DFT results

1. Zr$_3$FeZn$_2$ (P4/mmm): PBEsol+SOC net magnetic moment μ 0.1 Bohr magnetons per atom
2. LaMnFePb2 (I-4m2): MS1 (remark: not the ground state) net magnetic moment μ 1.3 Bohr magnetons per atom
3. Fe$_3$GaAl$_2$ (P4/mmm): v2-sregTM net magnetic moment μ 0.3 Bohr magnetons per atom
4. Co2Ni2GeSi (P4mm): DFT-r2SCAN net magnetic moment μ 0.3 Bohr magnetons per atom
5. Ru$_5$Pb$_3$ (Cmmm): DFT-r2SCAN net magnetic moment μ 0.5 Bohr magnetons per atom
6. LaMnSbO6 (P312): PBEsol+U net magnetic moment μ 0.3 Bohr magnetons per atom
7. FeBiO$_4$ (Cmmm): DFT-r2SCAN net magnetic moment μ 0.8 Bohr magnetons per atom
8. Li$_2$MnSnSe$_4$ (I$\bar{4}$), biaxially strained by -1.5% in the (001) plane: DFT-r2SCAN net magnetic moment μ 0.0 Bohr magnetons per atom
9. Pd$_4$Ni (Fmmm): DFT-HSE06 net magnetic moment μ 0.5 Bohr magnetons per atom
10. Ni8Li3Cu (P-3m1): DFT-r2SCAN net magnetic moment μ 0.4 Bohr magnetons per atom
11. γ′-trinickel aluminide, -1% strain applied along the [001] axis: DFT-PBEsol net magnetic moment μ 0.2 Bohr magnetons per atom [experiment: unstrained Ni3Al (L12, Pm-3m): saturation moment per atom = 0.0575 μB]
12. MnTe (Cmc21): DD-RSH-CAM net magnetic moment μ 0.0 Bohr magnetons per atom
13. LiRuF6 (P312), +1.2% biaxial strain in the (0001) plane: MS2 net magnetic moment μ 0.4 Bohr magnetons per atom
14. Ba2SrRuO6 (R-3): DFT-r2SCAN (remark: not the ground state) net magnetic moment μ 0.2 Bohr magnetons per atom
15. Cs2MoOF5 (I4mm), -2.4% biaxial strain in the (001) plane: DFT-PBEsol net magnetic moment μ 0.1 Bohr magnetons per atom
16. VRuNiAu (Pmmm): DFT-PBEsol net magnetic moment μ 0.1 Bohr magnetons per atom
17. LaMnSi (P4/nmm): rSCAN net magnetic moment μ 0.7 Bohr magnetons per atom [experiment: saturation moment per atom = 0.08 μB (PbFCl type)]
18. iron(III) tantalate (F222): r2SCAN-L net magnetic moment μ 0.0 Bohr magnetons per atom
19. dimanganese phosphide (P4/nmm): DFT-r2SCAN (remark: not the ground state) net magnetic moment μ 1.7 Bohr magnetons per atom
20. BaSrCaFeS6 (F-43m): mBEEF net magnetic moment μ 0.4 Bohr magnetons per atom
21. Hf$_2$CrMn$_3$ (R$\bar{3}$m), +0.75% strain applied along the [1$\bar{1}$00] axis: DFT-PBEsol net magnetic moment μ 0.3 Bohr magnetons per atom
22. HfMnRu$_2$ (P4/mmm): DFT-HSE06 net magnetic moment μ 0.9 Bohr magnetons per atom
23. Mn$_2$CoGe (F$\bar{4}$3m), +1.5% strain applied along the [001] axis: DFT-PBEsol (remark: doubtful) net magnetic moment μ 0.8 Bohr magnetons per atom [experiment: unstrained Mn2CoGe (F-43m): saturation moment per atom = 0.7475 μB (polycrystal, 5 K, SQUID)]
24. MoWOF$_8$ (Cm): r2SCAN+rVV10 net magnetic moment μ 0.2 Bohr magnetons per atom
25. Sr$_2$CoZnO$_2$Se$_2$ (P3m1), -1% strain applied along the [11$\bar{2}$0] axis: r2SCAN+rVV10 (remark: not the ground state) net magnetic moment μ 0.4 Bohr magnetons per atom
26. Sr$_2$Pd$_2$FeRuGe$_4$ (C222): vdW-DF2 (remark: doubtful) net magnetic moment μ 0.2 Bohr magnetons per atom
27. Nb$_2$CoNi$_3$Si$_4$ (C222): DFT-r2SCAN net magnetic moment μ 0.1 Bohr magnetons per atom
28. HfV$_3$O$_8$ (Immm): DFT-HSE06 net magnetic moment μ 0.2 Bohr magnetons per atom
29. ZrIrCoAl (F$\bar{4}$3m): WC net magnetic moment μ 0.2 Bohr magnetons per atom
30. MnCo$_3$Ga$_4$ (P4/mmm): PBEsol+SOC net magnetic moment μ 0.3 Bohr magnetons per atom
31. VFeF$_6$ (R$\bar{3}$), biaxially strained by +1% in the (0001) plane: MS-PBEl net magnetic moment μ 0.4 Bohr magnetons per atom
32. TiBr3 (R-3): rVV10 net magnetic moment μ 0.2 Bohr magnetons per atom